| formula | space group | system | functional | theoretical E_g [eV] | measured |
|---|---|---|---|---|---|
| MoWS4 | P-6m2 | -0.5% biaxial strain in the (0001) plane | DFT-LDA | 0.77 | unstrained MoWS4 (alloy, P63/mmc): band gap = 1.4 eV (photoluminescence at ambient conditions) |
| ordered Mg0.5Zn0.5O | P3m1 | -3% uniaxial deformation along [0001], cell otherwise fixed | HSE06@PBE | 3.71 | Mg0.5Zn0.5O (alloy): band gap = 4.5 eV (film, metastable solid solution) |
| Sb4S3Te3 | C2/m | -1.2% uniaxial strain along [001] | DFT-LDA | 0.00 | - |
| InGaSc2N4 | P3m1 | - | HSE06 hybrid DFT | 2.33 | - |